Computed values

crystal; symmetry; system; measured; functional; remark; result
AlBNP; P3m1; -; -; PET-OMat-S+D3(BJ) (machine-learned potential); -; "κl,avg (300 K) 186.7 W m⁻¹ K⁻¹; κL (⊥ c, 300 K) 219.8 W m⁻¹ K⁻¹; c-axis κ_lat at 300 K 120.6 W m⁻¹ K⁻¹; κl,avg (300 K, no isotope scattering) 191.1 W m⁻¹ K⁻¹"
ordered Sc0.5In0.5N; R3m; -; -; DFT (PBEsol); -; bulk modulus B 142 GPa
ordered Sn0.25Si0.75; P-4m2; +1.5% biaxial strain in the (001) plane; -; GFN1-xTB (tight binding); -; "strain energy per atom 3.239 meV per atom; half-trace of the in-plane stress tensor (compression negative) 1.463 GPa"
rock-salt BaSe; Fm-3m; -1.5% biaxial strain in the (001) plane; -; PET-MAD-S 1.6+D3(BJ) (machine-learned potential); -; "strain energy per atom 5.491 meV per atom; half-trace of the in-plane stress tensor (compression negative) -1.718 GPa"
CdZn2Se3; I-4m2; on the lattice of MgZn2Se3; -; DFT (PBEsol); -; "average nearest-neighbor distance 2.458 Å; avg. NN distance at the Cd site (4 neighbors) 2.596 Å"
Ni3Pb2S2; R-3m; -; -; PET-OMAD-S (machine-learned potential); -; "arithmetic mean of the Voigt and Reuss shear moduli 24.30 GPa; polycrystalline Young's modulus (Hill) 64.98 GPa; stiffness matrix element C11 90.37 GPa; stiffness matrix element C12 55.12 GPa; stiffness matrix element C13 51.31 GPa; stiffness matrix element C33 101.7 GPa"
Ti2VC3; I4/mmm; -; -; DFT-LDA; -; bulk modulus B 302 GPa
TiVRu2; Fm-3m; -; -; DFT (PBEsol); doubtful; near-Fermi-level density of states (DOS, window half-width ≈ 0.4 eV) 0.896 states/eV per atom
YTiGa; P4/nmm; -; -; DFT (PBEsol); -; "D_calc 5.457 g/cm^3; average nearest-neighbor distance 2.816 Å; a-axis length 4.054 Å; cell parameter along the c axis 7.649 Å; avg. NN distance at the Ga site (9 neighbors) 2.891 Å"
stishovite (SiO2); P42/mnm; at 2 GPa; SiO2 (P42/mnm) at ambient pressure: optical gap = 8.75 eV (single crystal, 290 K, optical absorption threshold); GW (G0W0@PBEsol); -; calculated Eg 8.37 eV
MgO; -; at 3 GPa; -; DFT (PBEsol); -; electron effective mass m* 0.35 m₀
GeSiC2; P-4m2; -; -; DFT (PBEsol); -; "arithmetic mean of the Voigt and Reuss shear moduli 167.4 GPa; polycrystalline Young's modulus (Hill) 394.4 GPa; stiffness matrix element C11 461.4 GPa; stiffness matrix element C12 26.90 GPa; stiffness matrix element C13 127.6 GPa"